With r2SCAN, we obtain for trigonal Ge5Si (P31m, #157) a lattice constant a of 6.867 Å and a lattice constant c of 6.543 Å. Calculations on orthorhombic RuTi2(110) (Cmcm, #63) (film thickness 8.9 Å) with HISS yield a work function of 3.24 eV. With MACE-MPA-0 (machine-learned potential), we obtain for orthorhombic Ni6MgAs2P2 (Amm2, #38) a shear modulus (Hill average) of 41.44 GPa, a Young's modulus (Hill average) of 113.3 GPa, a highest zone-centre vibration of the computed cell of 338.2 cm⁻¹, an energy of mixing from MgNi6As4 and MgNi6P4 in the P-6m2 structure of -15.17 meV/atom, a Poisson's ratio (Hill average) of 0.367 and a longitudinal speed of sound in a polycrystal of 5.303 km/s. With HSE06, we obtain for a film, in (010) orientation, of Al2Si2O7 (film thickness ~12 Å, plane indexed on the ordered lattice) an electron affinity of 2.35 eV. With optPBE-vdW, we obtain for Ba3In2Bi4 (C2/m) (remark: doubtful: it includes the strain energy of another functional's geometry) a formation energy of -0.68 eV/atom. With r²SCAN+D3(BJ)-ATM, we obtain for the (010) surface of YbPtGe (Pnma) (4.4 Å film) a calculated band gap of 0.00 eV. Measurements on bulk YbPtGe (Pnma) find a band gap of 0 eV (a metal, no gap). With r2SCAN, we obtain for monoclinic La3Mg2B (P2/m, #10) a volume of 29.2 Å³/atom. With PBEsol, we obtain for cubic ZnCuRhHf(110) (F-43m, #216) (film thickness 6.6 Å) a density of states within about 0.2 eV of the Fermi level of 0.659 states/eV per atom. With BEEF-vdW, we obtain for PtNi4CuAl4 (Amm2) (remark: doubtful: it includes the strain energy of another functional's geometry) a formation energy of -0.57 eV/atom. With vdW-DF3-opt2, we obtain for the (100) surface of Cu2O (Cmcm) (7.4 Å film) an electron affinity of 4.56 eV. When Cu2O (Pn-3m) is measured, the electron affinity is 3.1 eV (approximate value). With HSEsol, we obtain for a sheet of Sb2SSeTe a calculated widest gap near the Fermi level of 0.798 eV and a calculated gap between filled and empty levels of 0.798 eV. Calculations on triclinic Cu4Pt7(010) (P-1, #2) (film thickness 13.8 Å) with PBEsol yield a calculated band gap of 0.00 eV. Calculations on monoclinic Al4GaAs2Sb3 (Cm, #8) with MACE-MPA-0 (machine-learned potential) yield a volume of 27.0 Å³/atom. With PET-OMAD-S (machine-learned potential), we obtain for a neutral zinc antisite on the copper site (ZnCu) in cubic ZnCuScMg (F-43m, #216) (supercell size: 32 atoms, reference: pure elements) a formation energy of -0.22 eV. With HISS, we obtain for BaLa4FeCu4O13 (P4/m) a largest spin moment on one atom of 4.134 μB. Calculations on trigonal SnIrLa (P31m, #157) with vdW-DF-cx yield a density of states within about 0.4 eV of the Fermi level of 0.591 states/eV per atom. Calculations on monoclinic Cd4ZnSe2S3 (C2, #5) with PBEsol yield an electron effective mass of 0.09 m_e. Calculations on tetragonal Zn3RuHf4(110) (P4/mmm, #123) (film thickness 4.6 Å) with r2SCAN yield a density of states within about 0.2 eV of the Fermi level of 1.088 states/eV per atom. Calculations on a neutral antimony vacancy (VSb) (site 1 of 2) in orthorhombic ordered AlP0.4Sb0.6 (Imm2, #44) (30-site supercell) with PBEsol (remark: doubtful: the moment doesn't fit the electron count, so bands are partly filled on this k-mesh) yield a net spin moment of the cell of 0.556 μB and a largest spin moment on one atom of 0.104 μB. With r2SCAN, we obtain for a neutral tellurium vacancy (VTe) (site 2 of 2) in rhombohedral Y8CGe3Te4 (R-3m, #166) (32-site supercell) (remark: doubtful: the moment doesn't fit the electron count, so bands are partly filled on this k-mesh) a net spin moment of the cell of 0.985 μB and a largest spin moment on one atom of 0.031 μB. With HSE06, we obtain for trigonal Zn2Cd4S5Te (P3m1, #156) a calculated widest gap near the Fermi level of 1.197 eV and a calculated gap between filled and empty levels of 1.197 eV. With HSEsol, we obtain for tetragonal ordered MgSe0.5Te0.5(110) (P4/mmm, #123) (film thickness 14.3 Å) a calculated smallest direct gap of 1.718 eV. With r²SCAN+SOC, we obtain for a neutral boron antisite on the ruthenium site (BRu) in hexagonal Ga2Ru3Mg3B (P-62m, #189) (27-site supercell) a density of states within about 0.4 eV of the Fermi level of 0.326 states/eV per atom. Calculations on fluorine substituting for oxygen (FO) (site 1 of 4) in triclinic PbK2O2 (P-1, #2) (1 out of 16) with DD-r²SCANH yield a calculated gap between filled and empty levels of 2.274 eV and a net spin moment of the cell of 1 μB.